First-principles data

We ran SOGGA on CaBi₂O₄(010) in No. 43 (11.9 Å film) and found that its ionization potential (IP) is 4.03 eV. We ran LDA on Sn substituting for Sb (site 3 of 5) in Ga4Al2AsSb5 in P3m1 (1 in 20) (remark: doubtful: it includes the strain energy of another functional's geometry) and found that its substitution energy E_sub is 0.94 eV. We ran r²SCAN on palladium-site copper in PdCo₃SiGe₃ in No. 8 (1 in 4) and found that its a is 11.66 Å, its b is 3.621 Å, its c lattice constant is 5.344 Å, its avg. dopant–NN distance is 2.247 Å and its volume change per atom is -0.670 %. We ran r²SCAN on ZrMo₃C₂N₂(010) in No. 12 (7.4 Å film) and found that its avg. NN distance rNN is 2.074 Å, its slab thickness between the outermost nuclei is 6.260 Å and its shortest nearest-neighbor distance is 1.981 Å. When Zr₂Ti₃Ge₄(100) in No. 14 (13.0 Å film) is calculated with LDA (remark: doubtful: it includes the strain energy of another functional's geometry), the specific surface energy is 2.01 J/m2. We ran HSE06 on vanadium-site platinum in scheelite-type LuVO₄ in No. 88 (1 in 4) and found that its calculated energy gap between occupied and unoccupied states is 1.348 eV, its total spin moment per cell is 1 μB and its maximum spin magnetic moment on a single atom is 0.381 μB. We ran WC on W2Co3Ni3 in R32 (remark: doubtful: it includes the strain energy of another functional's geometry) and found that its ΔHf is -0.05 eV/atom. We ran HSE06 on B₂PAs(110) in No. 122 (9.8 Å film) and found that its calculated band gap Eg is 1.21 eV. We ran r2SCAN+D3(BJ) on gallium-site indium (site 4 of 4) in ordered GaSe₀.₂₅S₀.₇₅ in No. 12 (1 in 24) and found that its substitution energy E_sub is 0.26 eV. When zinc-site rhodium in zinc blende ZnS in No. 216 (12.5% Rh) is calculated with HISS, the calculated largest eigenvalue gap in the neighborhood of the Fermi level is 2.169 eV, the calculated energy gap between occupied and unoccupied states is 2.169 eV, the total spin moment per cell is 3 μB and the maximum spin magnetic moment on a single atom is 2.001 μB. As measured, undoped ZnS (sphalerite, F-43m) has a band gap of 3.6 eV (at Γ). We ran PBEsol+DMFT on an isolated sheet of V₂MoSe₆ in No. 12 (1 layer) and found that its largest local d moment surviving at long times in the paramagnet is 0.185 μB and its maximum instantaneous local moment of a d shell is 1.819 μB. When a neutral Al vacancy (site 2 of 2) in Zn3Al2Te6 in R3 (33-atom cell) is calculated with DD-RSH-CAM, the calculated largest eigenvalue gap in the neighborhood of the Fermi level is 1.836 eV, the calculated energy gap between occupied and unoccupied states is 0.000 eV, the total spin moment per cell is 1 μB and the maximum spin magnetic moment on a single atom is 0.157 μB. When AuBi in No. 194 is calculated with PBEsol, the V/N is 25.0 Å³/atom. We ran r²SCAN on a neutral sulfur vacancy defect (site 5 of 6) in ordered Hg₀.₅Zn₀.₅S in No. 6 (24-atom cell, from the pure elements) and found that its E_form is 1.33 eV. We ran r²SCAN on Al3InGa4P6Sb2 in Pm and found that its V/N is 23.0 Å³/atom. We ran LDA on In5As2Sb3 in C2/m and found that its density of states N(E) averaged over approximately EF ± 0.2 eV is 0.559 states/eV per atom. We ran r2SCAN+SOC on a neutral palladium vacancy defect (site 1 of 4) in LaPd₉In₂ in No. 123 (24-atom cell, from the pure elements) (remark: doubtful: it includes the strain energy of another functional's geometry) and found that its E_form is 1.16 eV. We ran PBEsol on BaNiCu₂ in No. 160 and found that its bulk elastic modulus is 65 GPa. When TiRhPtPd in P-1 is calculated with r²SCAN, the bulk elastic modulus is 237 GPa. We ran rev-vdW-DF2 on ordered Ga₀.₇₅Al₀.₂₅P₀.₅As₀.₅ in No. 38 and found that its calculated largest eigenvalue gap in the neighborhood of the Fermi level is 1.118 eV and its calculated energy gap between occupied and unoccupied states is 1.118 eV. We ran HSE06 on a neutral zinc vacancy defect (site 1 of 3) in Ba₂AgZn₄Ge₃ in No. 115 (40-atom cell, from the pure elements) (remark: doubtful: it includes the strain energy of another functional's geometry) and found that its E_form is 1.17 eV. When NiWO4 in P2/c is calculated with PBEsol (remark: not the ground state), the V/N is 10.4 Å³/atom. As measured, it has a volume of 10.65 Å³/atom (diffraction). When a neutral barium self-interstitial in BaIrPtO₆ in No. 149 (27-atom cell) is calculated with OFR2 (remark: doubtful: the moment doesn't fit the electron count, so bands are partly filled on this k-mesh), the total spin moment per cell is 5.831 μB and the maximum spin magnetic moment on a single atom is 0.895 μB. We ran rigid-ion Morse (force field) on SnO₂(001) in No. 227 (4.5 Å film) and found that its specific surface energy is 1.29 J/m2. We ran HSE06 on the (110) surface of Sr3Cu4Al2 in C2/m (8.0 Å film) and found that its density of states N(E) averaged over approximately EF ± 0.2 eV is 0.534 states/eV per atom. We ran PBEsol on an isolated sheet of Zr₄SnSe₁₀ and found that its calculated largest eigenvalue gap in the neighborhood of the Fermi level is 0.261 eV and its calculated energy gap between occupied and unoccupied states is 0.261 eV. We ran HSE06 on LaVO₄(001) in No. 88 (5.9 Å film) and found that its ionization potential (IP) is 7.85 eV. We ran LDA on WReTe4 in P-1 (remark: doubtful: it includes the strain energy of another functional's geometry) and found that its ΔHf is 0.03 eV/atom. When Ba₂MgBi₂(100) in No. 36 (7.5 Å film) is calculated with PBEsol, the WF is 3.38 eV. When a neutral Mg vacancy (6-fold site) in MgV2O4 in R3m (28-atom cell) is calculated with PBEsol, the density of states N(E) averaged over approximately EF ± 0.4 eV is 0.583 states/eV per atom, the degree of spin polarisation around EF is 79.66 %, the total spin moment per cell is 14 μB and the maximum spin magnetic moment on a single atom is 1.513 μB. When the (11-20) surface of BaCaNi4Ge2 in P-6m2 (8.1 Å film) is calculated with r²SCAN (remark: doubtful), the density of states N(E) averaged over approximately EF ± 0.2 eV is 0.762 states/eV per atom. When a neutral cadmium vacancy defect (site 2 of 5) in MgCd₅STe₅ in No. 156 (36-atom cell) is calculated with r2SCAN+D3(BJ)-ATM (remark: doubtful), the total spin moment per cell is 0.222 μB and the maximum spin magnetic moment on a single atom is 0.046 μB.